According to PBE, BaSr2PAs (P4mm) has an E_form of -0.92 eV/atom.
According to rev-vdW-DF2, Nb2W2Se5Te3 (P3m1) has an E_form of -0.51 eV/atom.
According to PBE, the Sr-Zn-Bi compound Sr2ZnBi2 (Ibam) has an E_form of -0.70 eV/atom.
According to PBE+D3, NaLaS2 (R-3m) (remark: doubtful: it includes the strain energy of another functional's geometry) has an E_form of -1.98 eV/atom.
At the AM05 level, a sheet of ZrSe2 (remark: doubtful: it includes the strain energy of another functional's geometry) shows an E_form of -1.35 eV/atom.
According to r2SCAN, BaLaAu10 (Pmmm) (remark: doubtful: it includes the strain energy of another functional's geometry) has an E_form of -0.40 eV/atom.
In the lab, NbMn2 (C14 Laves, MgZn2-type, P63/mmc) shows a formation enthalpy of -45.04 kJ/mol (298 K, drop isoperibolic calorimetry in Ni bath). At the PBEsol level, C14 NbMn2 (ferromagnetic) (remark: doubtful: it includes the strain energy of another functional's geometry) shows an E_form of -0.19 eV/atom.
At the r2SCAN level, Ba3ZrSn2O9 (barium zirconium tin oxide) (P4/mmm) shows an E_form of -2.89 eV/atom.
At the LDA level, Ba2SnTiO6 (P4/mmm) (started as P4/mmm) (remark: doubtful: it includes the strain energy of another functional's geometry) shows an E_form of -3.05 eV/atom.
According to LAK, Hg2SSe (P3m1) (remark: doubtful: it includes the strain energy of another functional's geometry) has an E_form of -0.03 eV/atom.
According to SevenNet-0 (machine-learned potential), Ti2Si3C3Sn2 (R3m) has an E_form of 0.26 eV/atom.
At the WC level, niobium phosphide (F-43m) shows an E_form of -0.04 eV/atom.
According to PBE, a two-dimensional structure of Bi4SSe5 (remark: doubtful: it includes the strain energy of another functional's geometry) has an E_form of -0.38 eV/atom.
At the PBE level, Mo2MnB2 (P4/mbm) shows an E_form of -0.47 eV/atom.
According to rVV10, GeSb2Se4 (R3m) has an E_form of -0.25 eV/atom.
According to PBEsol, LaLuIn2O6 (lanthanum lutetium indium oxide) (I-42m) has an E_form of -2.35 eV/atom.
According to PBE, Ca4CSeI2 (C2/m) has an E_form of -1.16 eV/atom.
As measured, Mg2Sn (Fm-3m) has a formation enthalpy of -76.57 kJ/mol. According to PBE, antifluorite magnesium stannide (Fm-3m) has an E_form of -0.19 eV/atom.
At the LDA level, Mo4SeS (P-3m1) (remark: doubtful: it includes the strain energy of another functional's geometry) shows an E_form of 0.04 eV/atom.
According to SevenNet-l3i5 (machine-learned potential), ScAlGaN3 (Cm) has an E_form of -1.14 eV/atom.
According to PBEsol, Sr2TiTaO6 (strontium titanium tantalum oxide) (I4/m) has an E_form of -3.19 eV/atom.
At the PBE+U level, Li3Ni4NbO8 (lithium nickel niobium oxide) (C2/m) shows an E_form of -1.93 eV/atom.
At the PBE level, Pt3TeSe3S2 (R3) (remark: doubtful: it includes the strain energy of another functional's geometry) shows an E_form of -0.33 eV/atom.
At the PBE level, ScInN2 (scandium indium nitride) (R-3m) shows an E_form of -0.76 eV/atom.
In experiments on SiC (β, cubic, F-43m), the formation enthalpy is -65.3 kJ/mol (298 K). According to PBEsol, SiC (P63/mmc) has an E_form of 0.43 eV/atom.
At the PBE level, Ba2CoNiSe4 (barium cobalt nickel selenide) (P4mm) shows an E_form of -1.11 eV/atom.
At the SCAN level, Ba2CuS3 (barium copper sulfide) (P-6) (remark: doubtful: it includes the strain energy of another functional's geometry) shows an E_form of -1.30 eV/atom.
According to MACE-MPA-0 (machine-learned potential), Mg5HgTe6 (magnesium mercury telluride) (P3m1) has an E_form of -0.78 eV/atom.
At the LDA level, MgCdHg3Te5 (magnesium cadmium mercury telluride) (Imm2) shows an E_form of -0.28 eV/atom.
At the r2SCAN level, lacunar spinel Mo4AlS8 (F-43m) (remark: doubtful: it includes the strain energy of another functional's geometry) shows an E_form of -1.02 eV/atom.
At the PBE level, Hf2CN (C2/m) (C2/m order) shows an E_form of -1.20 eV/atom.
According to PBE, WMoN2 (tungsten molybdenum nitride) (P63/mmc) (remark: doubtful: it includes the strain energy of another functional's geometry) has an E_form of -0.28 eV/atom.